DFT results

Within r²SCAN, the (11-20) surface of Ag4CuIn3 in P3m1 (4.6 Å film) is found to have a surface energy of 0.71 J/m².

Within LDA, the (001) surface of Cu2InSn in Pmmn (7.1 Å film) is found to have a work function of 4.14 eV.

Within PBEsol+D3, a neutral Sr vacancy (5-fold site) in Sr2HgP2 in Cmc21 (30-atom cell, from the pure elements) (remark: doubtful: it includes the strain energy of another functional's geometry) is found to have a formation energy of 5.32 eV.

The $\mathrm{P_{Sb}}^{0}$ defect in B$_4$PAs$_2$Sb in Cm (48-atom cell, from the pure elements) was studied in OFR2 (remark: doubtful: it includes the strain energy of another functional's geometry), where its formation energy equals -1.61 eV.

Within HISS, Ag$_2$In$_2$GeSe$_6$ in Cc is found to have a computed widest gap near the Fermi level of 1.946 eV and a computed gap between filled and empty levels of 1.946 eV. In the lab, Ag2In2GeSe6 (Cc) shows a band gap of 1.55 eV (300 K, optical absorption edge).

CsGaO$_2$ in C2/m was studied in HSE06, where its bulk modulus equals 111 GPa.

A free-standing 2D crystal of hafnium molybdate in P$\bar{3}$m1 (1 layer) was studied in rev-vdW-DF2, where its formation energy equals -2.50 eV per atom.

The $\mathrm{Al_{Ga}}$ defect in Ti$_3$GaC in R$\bar{3}$m (1 in 7) was studied in r²SCAN, where its substitution energy equals 0.19 eV.

Within PBEsol, Rh$_3$Zn$_2$Al in Cmmm is found to have a formation energy of -0.66 eV per atom.

Within PBEsol, CaScHf$_2$N$_4$ (110) in Imma (4.6 Å film) is found to have a density of states within about 0.2 eV of the Fermi level of 0.410 states/eV per atom.

KBiTe2 in R-3m was studied in r²SCAN, where its lattice constant a equals 4.564 Å, its lattice constant c equals 24.77 Å, its density equals 5.611 g/cm³, its mean distance to the nearest neighbour equals 3.262 Å and its shortest distance between two atoms equals 3.169 Å.

The $\mathrm{Mg_{Si}}$ defect (next to 4 Si) in GeSi$_2$ in P6$_3$/mmc (1 in 24) was studied in r²SCAN (remark: doubtful: the moment doesn't fit the electron count, so bands are partly filled on this k-mesh), where its net spin moment of the cell equals 0.623 μB and its largest spin moment on one atom equals 0.054 μB.